DFT results

1. NiSe in Fm3̄m, No. 225: GGA-PBEsol volume 15 Å³/atom; vs measured: NiSe (P63/mmc): volume 15.55 Å³/atom (diffraction)
2. Cs₂CuAuI₆ in I4/mmm, No. 139: SOGGA11 volume 67 Å³/atom
3. CsRbSr₂As₂ in P4mm, No. 99: r²SCAN volume 41 Å³/atom
4. Ba2Ca2Au4As3P in Cm, at 2 GPa: GAM volume 25 Å³/atom
5. TiWGe2Si2 in F222: GGA-PBEsol volume 14 Å³/atom
6. LaLuO₃ in P3m1, No. 156, at 6 GPa: PET-OMat-S (machine-learned potential) volume 14 Å³/atom
7. LaAl₂Si₂ in P3̄m1, No. 164: PBEsol+D3 volume 21 Å³/atom
8. YAgTe₂ in P3m1, No. 156: GGA-PBEsol volume 30 Å³/atom
9. AgCd₂AlSe₄ in I4̄2m, No. 121: LDA volume 25 Å³/atom
10. Cu₂ZrTe₃ in C2/m, No. 12, at 4 GPa: GGA-PBEsol volume 22 Å³/atom
11. In2SiSTe2 in P3m1: LDA (remark: doubtful: it relaxed to a cell whose proportions differ from the given one's by over 8%) volume 24 Å³/atom
12. V₅Mo₂ in I4/mmm, No. 139, at 10 GPa: vdW-DF3-opt1 volume 13 Å³/atom
13. ZrTeSe₄ in C2/m, No. 12: PET-OMat-S+D3(BJ) (machine-learned potential) volume 26 Å³/atom
14. SnWS₂Te₂ in P3m1, No. 156: rVV10 volume 26 Å³/atom
15. SiO2 in C2, +0.75% uniaxial strain along [100]: r²SCAN volume 17 Å³/atom; vs measured: unstrained SiO2 (P3121): volume 12.58 Å³/atom (diffraction)
16. SnPtS2Te2 in P3m1: HSE06+D3(BJ) volume 23 Å³/atom